First-principles data

silicon diselenide in P4_12_12, no. 92
functional: AM05
calculated band gap: 0.0 eV
expt.: SiSe2 (phase not stated): band gap = 2.4 eV

SrGeSn2O6 in Imm2
functional: r2SCAN meta-GGA
remark: doubtful: this method may have relaxed the cell to another structure than the given one
calculated band gap: 1.8 eV

CdCa3O4 in Pmmm, no. 47, -1% (001) biaxial strain
functional: HSE06 hybrid DFT
calculated band gap: 3.7 eV

AuPd2 in I4/mmm, no. 139
functional: LDA+SOC
calculated band gap: 0.0 eV

Sr2GaTaO6 in C2/m, on the lattice of Sr2InTaO6
functional: TPSSh
calculated band gap: 4.8 eV

L12 SnNi3, +3% biaxial (001) strain at constant perpendicular cell length
functional: HSE12
calculated band gap: 0.0 eV
expt.: unstrained SnNi3 (P63/mmc): band gap = 0 eV (metallic, no gap)

ZnSrCl4 in I4_1/a, no. 88
functional: HSE06 hybrid DFT
calculated band gap: 5.9 eV

zinc chloride in I-42d, no. 122
functional: r2SCAN meta-GGA
calculated band gap: 4.7 eV

SrAg2GeCl6 in R3, no. 146
functional: GW (G₀W₀@HSE06)
calculated band gap: 5.3 eV

CdSn2As2 in R-3m, +3% shear strain between [11-20] and [1-100]
functional: DFT (PBEsol)
calculated band gap: 0.0 eV

PtPd3Si2 in I-42d, no. 122
functional: DFT (PBEsol)
calculated band gap: 0.0 eV

Co2WTa3 in Fmm2, no. 42, +1.5% biaxial (001) strain at constant perpendicular cell length
functional: HSE06 hybrid DFT
calculated band gap: 0.0 eV

arsenic sulfoiodide in C2/m, no. 12, cell parameters taken from SbSI
functional: rVV10
calculated band gap: 1.0 eV

Zr3ON in R32, no. 155
functional: HSE06 hybrid DFT
calculated band gap: 0.0 eV

PbCu2Mg3 in P4/mmm, no. 123
functional: HSE06 hybrid DFT
calculated band gap: 0.0 eV

TaAu in P4/nmm, -2.4% uniaxial strain along [100]
functional: AM05
calculated band gap: 0.0 eV

ordered MgHf0.5Ti0.5O3 in R3, no. 146, -0.75% [0001] uniaxial strain
functional: r2SCAN meta-GGA
calculated band gap: 4.1 eV

HfSeH2 in R-3m, no. 166, -1% (0001) biaxial strain
functional: HSE06+D3
calculated band gap: 1.2 eV

AgCsPo in P4/nmm, no. 129, +1% (001) biaxial strain
functional: HSE06 hybrid DFT
calculated band gap: 1.0 eV

PdBaTe in I4_1md, no. 109
functional: HSE06 hybrid DFT
calculated band gap: 1.0 eV

AuPtCa2P2 in P-6m2, no. 187, +1.5% (001) biaxial strain
functional: HSE06 hybrid DFT
calculated band gap: 0.0 eV

RuGe2 in Pnnm, no. 58, cell parameters taken from PtGe2
functional: r2SCAN meta-GGA
remark: doubtful: the gap is so narrow that the bands may be crossed or inverted
calculated band gap: 0.0 eV

Cu2YLaS4 in P-3m1, no. 164, -0.75% (11-20) biaxial strain
functional: r2SCAN meta-GGA
calculated band gap: 2.1 eV

AuCs3I2 in I4/mmm, no. 139, cell parameters taken from Rb3AuI2
functional: HISS+SOC
calculated band gap: 3.2 eV

Co2MnLu2 in Immm, no. 71
functional: HISS
calculated band gap: 0.0 eV

AlGaScN3 in I4mm, no. 107, +1.5% (110) biaxial strain
functional: HSE06 hybrid DFT
calculated band gap: 2.0 eV

scheelite-type hafnium silicate in I4_1/a, no. 88
functional: HSE06 hybrid DFT
calculated band gap: 6.7 eV
expt.: HfSiO4 (amorphous): band gap = 6.0 eV

ordered AlP0.25As0.75 in R3m, no. 160
functional: HSE06 hybrid DFT
calculated band gap: 2.1 eV

RuRh2Ag in P3m1, on the lattice of RuCo2Ag
functional: DFT (PBEsol)
calculated band gap: 0.0 eV

hexagonal gallium phosphide, -2.25% (11-20) biaxial strain
functional: HSE06 hybrid DFT
calculated band gap: 1.7 eV
expt.: GaP (P63mc): band gap = 2.19 eV (nanostructure, film, 10 K, photoluminescence excitation)

PdMoTi in P4/nmm, no. 129, cell parameters taken from VMoPd
functional: DFT (PBEsol)
calculated band gap: 0.0 eV

GaZnSr in P6_3/mmc, no. 194
functional: HSEsol
remark: doubtful: it relaxed to a cell whose proportions differ from the given one's by over 8%
calculated band gap: 0.0 eV